Computed values

crystal & symmetry & case & method & remark & result & experimental value \\
\hline
K2MnH5 & P4/mmm, No. 123 & - & r2SCAN & not the ground state; doubtful: it relaxed to a cell whose proportions differ from the given one's by over 8% & net magnetic moment μ 0.00 Bohr magnetons per atom & - \\
matlockite-type SrFI & - & - & PET-MAD-S 1.6 (machine-learned potential) & - & formation enthalpy -3.25 eV/atom & - \\
LiSbS & P21/m & - & MACE-MPA-0 (machine-learned potential) & - & incompressibility 23 GPa & - \\
tetragonal CuMgZnAlTe$_4$ & I-4 & - & r2SCAN & - & formation enthalpy -0.60 eV/atom & - \\
MgTe & F-43m & +2.25% shear strain between [001] and [110] & r2SCAN & - & static dielectric constant ε$_0$ 7.3 & unstrained MgTe (β, wurtzite, P63mc): static permittivity 6.1 \\
Ca4S3Se & P4/mmm & at 1 GPa & PBEsol & without LO-TO splitting & highest Γ-point phonon frequency 283 1/cm & - \\
CaGaPO & P3m1 & - & ωB97X & - & calculated band gap 7.14 eV & - \\
trigonal RbCdGaBr$_6$ & P312 & - & PET-OMAD-S (machine-learned potential) & - & formation enthalpy -1.13 eV/atom & - \\
monoclinic CuAgGeS$_2$Te & Cm & - & r2SCAN & - & volume 22.9 Å^3/atom & - \\
monoclinic Ga$_2$BNP$_2$ & Cm & - & LDA & doubtful: the gap is so narrow that the bands may be inverted & direction-averaged hole mass m$_h$ (harmonic mean) 0.286 m₀ & - \\
HfGeO4 & C2/m & - & SevenNet-0 (machine-learned potential) & without LO-TO splitting & highest Γ-point phonon frequency 894 1/cm & - \\
tetragonal RbCsMgBr$_4$ & I4mm & - & vdW-DF2 & - & direction-averaged hole mass m$_h$ (harmonic mean) 1.626 m₀ & - \\
NbVN2 & P3m1 & - & PET-MAD-S 1.6 (machine-learned potential) & - & incompressibility 225 GPa & - \\
tetragonal CoNi$_2$In$_3$ & P4/mmm & - & r2SCAN & without LO-TO splitting & highest Γ-point phonon frequency 191 1/cm & - \\
trigonal Sr$_2$SiN$_2$F$_2$ & P-3m1 & - & r2SCAN & - & formation enthalpy -2.15 eV/atom & - \\
tetragonal AgTl$_2$AsTe$_2$ & I-4m2 & - & r2SCAN & - & volume 33.7 Å^3/atom & - \\
orthorhombic TiTa$_3$Si$_2$ & Fmm2 & biaxially strained by +1% in the (001) plane & HSEsol & - & calculated band gap 0.00 eV & - \\
monoclinic Cd$_2$Sn$_2$AsP$_2$Sb & C2 & - & SG4 & - & volume 27.8 Å^3/atom & - \\
triclinic SnPbCl$_4$ & P-1 & - & TM & - & direction-averaged hole mass m$_h$ (harmonic mean) 2.278 m₀ & - \\
tetragonal ordered PtSe$_{0.25}$S$_{0.75}$ & I-42m & - & SG4 & - & shear modulus (VRH average) 28.50 GPa; VRH-averaged elastic modulus E 80.12 GPa; maximum zone-centre vibrational frequency of the computational cell 447.3 1/cm; ΔH$_{mix}$ relative to PtS (P42/mmc) and PtSe (P42/mmc) 16.60 meV/atom; ν$_H$ 0.406 & - \\
L21 Co$_2$MnSn & - & - & LDA & - & volume 12.5 Å^3/atom & volume 13.57 Å³/atom (diffraction) \\
Ge2STe & Cm & +1% biaxial strain in the (100) plane & PBEsol & without LO-TO splitting & highest Γ-point phonon frequency 205 1/cm & - \\
tetragonal ordered Sc$_{0.5}$In$_{0.5}$N & I4$_1$/amd & biaxially strained by +1.5% in the (001) plane & r2SCAN & - & strain energy 4.829 meV/atom; average in-plane stress (σ$_{xx}$ + σ$_{yy}$)/2 (tensile > 0) 4.373 GPa & - \\
orthorhombic TiW$_2$C$_2$ & Immm & - & PBEsol+DMFT & - & max. long-lived d moment (PM state) 0.078 μ_B; instantaneous d-shell moment (maximum over sites) 1.541 μ_B; quasiparticle mass enhancement 1.035 & - \\